Computed values

When MgCd4Se4S (P1, triclinic) is calculated with PBEsol+D3(BJ) (remark: doubtful: it includes the strain energy of another functional's geometry), the energy relative to the composition-weighted average of MgCd4S5 and MgCd4Se5 in their I-4 forms is 0.176 meV per atom.
We ran r2SCAN+D3(BJ) on InAl3Ga2N6 (Cm) (-1.5% biaxial strain in the (001) plane) and found that its calculated lowest direct band-gap energy E_dir is 3.059 eV.
When PtCo2 (Cmcm, orthorhombic) is calculated with r2SCAN meta-GGA (remark: without LO-TO splitting), the highest-frequency Γ mode without LO–TO splitting is 254 1/cm.
We ran DFT (PBEsol) on Ga2Al4PNAs4 (Cm, monoclinic) and found that its isotropic shear modulus μ (Hill approximation) is 45.75 GPa, its Young's modulus (Voigt–Reuss–Hill average) is 115.9 GPa, its highest phonon frequency at q = 0 for the cell used in the calculation is 606.9 1/cm, its energy relative to the composition-weighted average of GaAl2NAs2 and GaAl2PAs2 in their Imm2 forms is 19.83 meV per atom, its ν_H is 0.267 and its longitudinal wave speed c_L in a polycrystal is 5.908 km s⁻¹.
We ran rSCAN on zinc-blende SiGe (uniaxial strain ∥ [110]: +0.5%) and found that its volume is 21 Å3/atom.
We ran HSE03 on Ga6PAs5 (P3m1, trigonal) and found that its calculated lowest direct band-gap energy E_dir is 1.279 eV.
We ran r2SCAN meta-GGA on Sc2Al3N5 (Imm2, orthorhombic) and found that its a is 3.222 Å, its lattice constant b is 16.71 Å, its c-axis length is 4.414 Å, its crystal density is 3.366 g/cm^3 and its average nearest-neighbor distance is 1.934 Å.
We ran DFT (PBEsol) on ScNbO4 (C2/m) and found that its isotropic shear modulus μ (Hill approximation) is 51.54 GPa, its Young's modulus (Voigt–Reuss–Hill average) is 140.0 GPa, its ν_H is 0.359, its longitudinal wave speed c_L in a polycrystal is 7.543 km s⁻¹ and its speed of sound (shear waves, polycrystal) is 3.542 km s⁻¹.
When Cu2ZnSnSe4 (I-42m, tetragonal) (under biaxial strain of -2% in the (110) plane) is calculated with DFT (PBEsol) (remark: without LO-TO splitting), the highest-frequency Γ mode without LO–TO splitting is 230 1/cm. Experiment gives unstrained Cu2ZnSnSe4 (I-4) a highest zone-centre phonon of 236 cm⁻¹ (powder, Raman).
We ran MACE-MPA-0+D3(BJ) (machine-learned potential) on Ca2C3 (Pnnm) and found that its volume is 16 Å3/atom.
We ran r2SCAN meta-GGA on ScInO3 (R-3) and found that its volume is 12 Å3/atom.
We ran DFT (PBEsol) on Sn3C (Imm2, orthorhombic) and found that its volume is 25 Å3/atom.
We ran HSEsol on Fe2RuAl3 (P4/mmm) (remark: doubtful: it relaxed to a cell whose proportions differ from the given one's by over 8%) and found that its calculated band gap E_g is 0.0 eV.
We ran PET-OMat-S (machine-learned potential) on Sc2In2GaN5 (C2/m, monoclinic) and found that its K_0 is 173 GPa.
We ran DFT-LDA on MgPbSSe (P-6m2, hexagonal) and found that its Debye characteristic temperature from elastic data is 248.8 K.
When La2GeMoO8 (I-4, tetragonal) (under biaxial strain of +0.8% in the (001) plane) is calculated with r2SCAN meta-GGA, the strain along the (001) plane normal is -0.773 %.
When NbCuSe2 (P6_3mc, hexagonal) is calculated with PBEsol+SOC, the density of electronic states g(E) within roughly 0.2 eV on either side of the Fermi level is 0.079 states/eV per atom.
When BiN2F5 (Immm, orthorhombic) is calculated with HSE06+D3(BJ) (remark: doubtful: the differences between the cells may be largely numerical noise or rounding; without LO-TO splitting), the highest-frequency Γ mode without LO–TO splitting is 2481 1/cm.
We ran DFT (PBEsol) on Sc2HfO (P6_3/mmc, hexagonal) and found that its crystal density is 7.127 g/cm^3, its average nearest-neighbor distance is 2.453 Å, its a is 3.144 Å, its c-axis length is 15.48 Å and its average distance from the Hf site to its 12 nearest neighbors is 3.152 Å.
We ran r2SCAN+rVV10 on CoNi3Cu2In2 (Fmmm) and found that its enthalpy of formation is 0.0 eV atom⁻¹.
When V2Se (P4/nmm) (on the lattice of V2Te) is calculated with PBEsol+DMFT, the maximum long-time d-shell magnetic moment in the paramagnetic phase is 0.336 μB, the maximum short-time (τ = 0) d-shell moment is 1.950 μB and the quasiparticle mass enhancement is 1.351.
When BeZn3S2Se2 (Pm, monoclinic) is calculated with DFT (PBEsol) (remark: without LO-TO splitting), the highest-frequency Γ mode without LO–TO splitting is 492 1/cm.
We ran DFT (PBEsol) on BaSrCaFeO5 (Imm2, orthorhombic) and found that its lowest zone-center optical phonon frequency (negative if imaginary) is 81.64 1/cm.
We ran DFT (PBEsol) on CdHgZn5Te7 (R3m, rhombohedral) and found that its enthalpy of formation is -0.3 eV atom⁻¹.
When CaBe2PAs (I4mm, tetragonal) is calculated with r2SCAN meta-GGA, the enthalpy of formation is -0.7 eV atom⁻¹.
We ran SevenNet-l3i5 (machine-learned potential) on Ta2PdAuAl2 (C2/m, monoclinic) and found that its K_0 is 180 GPa.
We ran rVV10 on In4SeS3 (Cm) (+0.5% biaxial strain in the (100) plane) and found that its E_strained − E_unstrained is 0.337 meV per atom and its average in-plane stress (tensile positive) is 0.376 GPa.
When Ga5PBi2Sb2 (R3m, rhombohedral) is calculated with rVV10 (remark: doubtful: it includes the strain energy of another functional's geometry), the enthalpy of formation is 0.0 eV atom⁻¹.
We ran DFT (PBEsol) on wurtzite MgSe (P63mc) (+1.5% uniaxial strain along [1-100]) and found that its calculated lowest direct band-gap energy E_dir is 2.463 eV. When unstrained MgSe (zinc blende, F-43m) is measured, the band gap is 4.05 eV (300 K).
We ran DFT (PBEsol) on Cu2SnSSe2 (Cmc2_1, orthorhombic) and found that its enthalpy of formation is -0.3 eV atom⁻¹.
We ran HSE06 hybrid DFT on corundum-type V2O3 (R-3c) (remark: doubtful) and found that its calculated band gap E_g is 1.1 eV. As measured, V2O3 (phase not stated) has a band gap of 0.66 eV (70 K).
We ran r2SCAN meta-GGA on MnRuP4 (P2/m, monoclinic) (keeping the MnRuAs4 lattice) and found that its density of electronic states g(E) within roughly 0.2 eV on either side of the Fermi level is 0.337 states/eV per atom, its spin polarization ratio near the Fermi energy is -36.10 % and its maximum site-projected spin moment is 3.134 μB.